## WSi2C3 (space group P3m1)
PBE results
lattice constant a: 3.106 Å
lattice constant c: 16.31 Å

## CuPt-ordered InAlP2 (space group R3m), Sn substituting for P (next to 3 Al and 1 In), 1 in 14
PBEsol results
lattice constant a: 4.055 Å
lattice constant c: 19.68 Å
mean distance from the doped site to its 4 nearest neighbours: 2.665 Å
change in volume per atom: 2.466 %

## Mo2Se3Te (space group P3m1), Sc incorporated on the Mo sublattice (next to 3 Se and 3 Te), on 1 of 8 sublattice sites
r²SCAN+D3(BJ) results
lattice constant a: 3.381 Å
lattice constant c: 13.28 Å
mean distance from the doped site to its 6 nearest neighbours: 2.724 Å
change in volume per atom: 1.438 %

## ZrMoSe4 (zirconium molybdenum selenide) (space group P-6m2), Sb incorporated on the Se sublattice (next to 3 Zr), on 1 of 16 sublattice sites
r²SCAN+rVV10 results
lattice constant a: 3.463 Å
lattice constant c: 13.34 Å
mean distance from the doped site to its 3 nearest neighbours: 3.033 Å
change in volume per atom: 0.460 %

## Y3InP4 (space group Pm-3m)
r2SCAN results
lattice constant a: 5.665 Å

## WC (tungsten carbide) (space group Immm), -1.5% biaxial strain in the (110) plane
PBEsol results
lattice constant a: 3.026 Å
lattice constant b: 3.115 Å
lattice constant c: 4.280 Å

## Mg2AsCl (space group P3m1), Si incorporated on the As sublattice, biaxially strained by -1.2% in the ordered crystal's own (0001) plane, 1 out of 9
PBEsol results
lattice constant a: 3.984 Å
lattice constant c: 6.579 Å
mean distance from the doped site to its 6 nearest neighbours: 2.600 Å
change in volume per atom: 0.691 %

## Y2AlSi2 (space group Immm)
PBEsol results
lattice constant a: 4.050 Å
lattice constant b: 5.659 Å
lattice constant c: 8.654 Å
density: 4.370 g/cm³
mean distance to the nearest neighbour: 2.665 Å
shortest distance between two atoms: 2.389 Å
observed: a = 4.05, b = 5.748, c = 8.663 Å (single crystal, single-crystal X-ray diffraction, on the paper's own axes)

## Ti-Co-Al compound TiCo4Al (space group F-43m)
r2SCAN results
lattice constant a: 6.529 Å

## Sn2GeSi3N8 (space group C2), Al substituting for Si (site 1 of 2), 1 in 6
PBE results
lattice constant a: 9.806 Å
lattice constant b: 6.904 Å
lattice constant c: 6.902 Å
mean distance from the doped site to its 4 nearest neighbours: 1.880 Å
change in volume per atom: 1.667 %

## WSeTe, sheet
r2SCAN results
lattice constant a: 3.436 Å
height between the outermost atoms: 3.462 Å

## GaAl3O6 (space group R3), Ce substituting for Al (site 3 of 3), 1 in 12
PBEsol results
lattice constant a: 4.937 Å
lattice constant c: 13.11 Å
mean distance from the doped site to its 6 nearest neighbours: 2.317 Å
change in volume per atom: 4.288 %

## LiMgPdSn-type MnFeCoSi
PBE results
lattice constant a: 5.599 Å
density: 7.484 g/cm³
mean distance to the nearest neighbour: 2.425 Å
mean distance from Mn to its 8 nearest neighbours: 2.425 Å
observed: a = 5.658 Å (polycrystal, 295 K, X-ray diffraction)

## GeTe3S (space group Cm)
rev-vdW-DF2 results
lattice constant a: 12.68 Å
lattice constant b: 4.017 Å
lattice constant c: 12.31 Å
density: 5.568 g/cm³
mean distance to the nearest neighbour: 2.728 Å
β of the conventional cell: 112.0 °

## Mg3O2Se (space group P-3m1), F incorporated on the O sublattice, on 1 of 8 sublattice sites
PBE results
lattice constant a: 3.371 Å
lattice constant c: 8.262 Å
mean distance from the doped site to its 6 nearest neighbours: 2.419 Å
change in volume per atom: 4.036 %

## HfSn3O8 (hafnium tin oxide) (space group P2/m), In incorporated on the Sn sublattice (site 2 of 2), on 1 of 6 sublattice sites
PBE results
lattice constant a: 4.867 Å
lattice constant b: 3.245 Å
lattice constant c: 9.758 Å
mean distance from the doped site to its 6 nearest neighbours: 2.168 Å
change in volume per atom: 1.552 %